DFT results

When the (10-10) surface of wurtzite BP in P63mc (16.6 Å film) is calculated with SevenNet-0+D3(BJ) (machine-learned potential), the surface energy σ is 1.57 J/m². We ran DFT (PBEsol) on hexagonal HfSiC2 in P6_3mc and found that its a is 3.345 Å, its c-axis lattice parameter is 10.72 Å, its density ρ is 7.375 g/cc, its mean distance to the closest neighbouring atom is 1.945 Å and its minimum atomic pair distance r_min is 1.852 Å. We ran PET-MAD-S 1.6 (machine-learned potential) on trigonal Ge2SiC in P3m1 and found that its average volume per atom is 16.1 A^3/atom. We ran DFT (r2SCAN) on monoclinic Ta3Hf2MnSb2 in Pm and found that its magnetic moment per atom is 0.19 Bohr magnetons per atom. When a (110)-oriented surface of coloradoite (HgTe) (6.9 Å thick film) is calculated with DFT (PBE), the E_vac − E_CBM is 3.62 eV. As measured, HgTe (F-43m) has an electron affinity of 5.5 eV. We ran DFT (LDA) on a (100)-oriented surface of tetragonal RhCuAl4 in I422 (5.9 Å thick film) and found that its mean distance to the closest neighbouring atom is 2.439 Å, its film thickness measured between the outermost atomic centers is 4.790 Å and its minimum atomic pair distance r_min is 2.414 Å. When a neutral Mo-on-S antisite in WMoS2Se2 in P-6m2 (24-atom cell) is calculated with rev-vdW-DF2, the total spin magnetic moment of the cell is 2 μB and the maximum local spin moment is 1.601 μB. When C substituting for N in zinc-blende GaN in F-43m (1 in 16) is calculated with DFT (PBE), the a is 4.559 Å, the ⟨d⟩ from the doped site to its 4 NNs is 1.969 Å and the atomic volume change ΔΩ/Ω_0 is 0.666 %. When a (100)-oriented surface of tetragonal Ga2Ta3 in P4/mbm (13.7 Å thick film) is calculated with RPBE, the density of electronic states g(E) within roughly 0.2 eV on either side of the Fermi level is 0.565 states/eV per atom. We ran DFT (PBE) on In substituting for Zn in PdZnAl4 in I222 (under -1.2% of biaxial strain in the (100) plane, 1 in 4) and found that its substitution energy E_sub is 1.38 eV. When rocksalt NbC is calculated with DFT (PBE), the average volume per atom is 11.3 A^3/atom. Experiment gives NbC (Fm-3m) a volume of 11.16 Å³/atom (diffraction). We ran DFT (PBEsol) on the C(N) defect in rhombohedral Ca2N in R-3m (25% C-doped) and found that its density of electronic states g(E) within roughly 0.4 eV on either side of the Fermi level is 0.402 states/eV per atom.